Ho6 Sc1 Se8 (Fm-3m, #225) by DFT-r2SCAN → crystallographic density Dx 7.60 g/cm^3, formation energy ΔEcp relative to the most competing phases 6 meV/atom, N(EF) 0.37 per eV per atom
Ag1 Cu4 Sc1 (F-43m, #216) by DFT-r2SCAN → shear modulus 49 GPa, Young's modulus E 130 GPa
Ge4 Hf1 Ta2 Y2 (P41, #76) by DFT-r2SCAN → crystallographic density Dx 9.71 g/cm^3, formation energy ΔEcp relative to the most competing phases -4 meV/atom, cohesive energy (E_coh) 5.89 eV per atom, N(EF) 0.49 per eV per atom
In1 La1 S4 Sr1 (Pnma, #62) by DFT-r2SCAN → formation energy from the elements -1.86 eV per atom
Ga4BN5 (P-4m2) by DFT-r2SCAN → net magnetic moment μ 0.00 μB/atom
NbV3Re4 (I4/mmm) by DFT-r2SCAN → atomic volume 14.4 A^3/atom
C1 N1 Nd1 Th1(001) surface (P4/nmm, #129) by DFT-r2SCAN → γ_surf 0.89 J/m2
Al1 B4 C6 N2 (Amm2, #38) by DFT-r2SCAN → cohesive energy (E_coh) 6.73 eV per atom
La4 O5 Te1(110) surface (I-4, #82) by DFT-r2SCAN → γ_surf 0.87 J/m2
TaNiBe (P4/nmm), (001) surface by DFT-r2SCAN → γ_surf 2.60 J/m2
SnSi9 (P21) by r2SCAN+rVV10 → atomic volume 21.2 A^3/atom
Nb8 Pd1 Sb4 Si2 (I-42m, #121) by DFT-r2SCAN → formation energy from the elements -0.53 eV per atom
Ir14 Mo10 Ru15 Zn21 (C2/m, #12) by DFT-r2SCAN → formation energy from the elements -0.21 eV per atom
Ag1 Ba1 S2 Se1 Y1 (P21/m, #11) by DFT-r2SCAN → net magnetic moment μ 0.00 μB/atom
ordered Mg0.5Zn0.5Te(112) surface (P-4m2, #115) by DFT-r2SCAN → γ_surf 0.34 J/m2
Al1 Cu7 Ge3 Mn4 Se16 Yb1 (P1, #1) by DFT-HSE06 (remark: the magnetic order is undecided) → net magnetic moment μ 0.00 μB/atom
Fr2 O2 Pb1 (P-1, #2) by DFT-HSE06 → theoretical minimum direct band gap 2.60 eV, theoretical band gap including spin-orbit coupling 2.59 eV
Ca1 K2 O4 Sn1(001) surface (Pbcm, #57) by r2SCAN+rVV10 (remark: about 3.9 eV more on a face of like energy) → semilocal ionisation potential IP = E_vac − EV 1.43 eV, semilocal electron affinity χ = E_vac − EC -1.96 eV
full-Heusler Co2FeSi by DFT-r2SCAN → shear modulus 124 GPa, Young's modulus E 315 GPa
Li1 Mn1 O4 P1 (Pnma, #62) by r2SCAN+U → atomic volume 10.8 A^3/atom [observed: volume 10.81 Å³/atom (diffraction)]
wadsleyite (Mg2SiO4) by G0W0@r2SCAN → offset of the lowest direct bandgap above the fundamental bandgap in one-shot GW before excitonic corrections 0.02 eV
B1 Ge3 Ta5 (P63/mcm, #193) by DFT-r2SCAN → shear modulus 123 GPa, Young's modulus E 311 GPa
P15S2 (P1) by r2SCAN+rVV10 → E_exf per unit area 22.3 meV/Å^2
N1 P3 Sr6(31-42) surface (R-3, #148) by r2SCAN+rVV10 → γ_surf 0.71 J/m2